Computed values

According to HSE06, indium monotelluride-I has a calculated energy gap of 0.36 eV. When it is measured, the band gap is 0.22 eV (polycrystal, optical absorption).